Calculated properties

Compound, Space group, Case, Theory, Remark, Result, observed
In, -, "slab cut parallel to the (001) plane, ≈9 Å thick, In → Au substitution at the outermost In sites", r2SCAN, -, E_vac − EF 4.5 eV, -
In3GaSe4, Cm, "2D sheet, 1 monolayer", PBE+D3(BJ), doubtful, E_vac − E_CBM 4.4 eV, -
WReS4, C2/m, -, r²SCAN+D3(BJ), -, formation energy from the elements -0.7 eV per atom, -
In2TeSe, P3m1, "sheet, 2 layers", r²SCAN+D3(BJ), -, mean nearest-neighbor separation 2.741 angstrom; out-of-plane distance between the outermost atoms 13.89 angstrom; avg. interlayer spacing 8.337 angstrom, -
thortveitite (Sc2Si2O7), C2/m, "Hf substituting for Sc, 1 in 6", PET-OMat-S (machine-learned potential), -, substitution energy 1.0 eV, -
cuprite-type Ag2O, -, "V(Ag)^0 defect, 24-atom supercell, O-rich conditions", PBE+D4, doubtful: it includes the strain energy of another functional's geometry, energy of formation 0.9 eV, -
Cu2Al3, P-3m1, under +1.6% of biaxial strain in the (0001) plane, optB86b-vdW, -, density of states within about 0.4 eV of the Fermi energy 0.296 states/eV per atom, -
Mg2Cd6Se4TeS3, Cm, -, MACE-MPA-0+D3(BJ) (machine-learned potential), -, transverse sound velocity vt of the polycrystalline aggregate 1.660 km/s; θD from the mean sound velocity 184.6 K, -
MoSSe, Cm, "2D sheet, 2 ML", rev-vdW-DF2, doubtful, ionization energy 5.5 eV, -
Si2CO2, I-4m2, "sheet, 3 layers", PBE+D3(BJ), -, E_vac − E_CBM 4.4 eV, -
fluorite-type Al2Cu(110) surface, -, 10.2 Å thick, PBEsol, -, E_vac − EF 4.6 eV, -
Mg2AsI(11-20) surface, R3m, 11.0 Å thick, HSE06@PBE, -, E_vac − E_CBM 3.4 eV, -
BN, P-6m2, "V(N)^0 defect (site 2 of 2), supercell size: 36 atoms", B3LYP, -, calculated maximum bandgap in the neighbourhood of the Fermi energy 3.350 eV; calculated energy separation between the highest filled and lowest empty states 1.230 eV; total magnetization of the cell 1 Bohr magnetons; highest spin moment of any atom 0.102 Bohr magnetons, undoped BN (P-6m2): optical gap 6.04 eV (deep-UV cryogenic micro-photoluminescence of the exciton)
antifluorite Mg2Sn, -, "Sn(Mg)^0 defect, 24-atom supercell, Sn-rich conditions", PBEsol, doubtful, energy of formation 0.5 eV, -
Al5Cu2Ni3, C2/m, -, PBEsol, -, mean atomic volume 13 A^3/atom, -
TiSiC2, P3m1, "(11-20) surface, 8.0 Å film", PW91, -, ionization energy 4.2 eV, -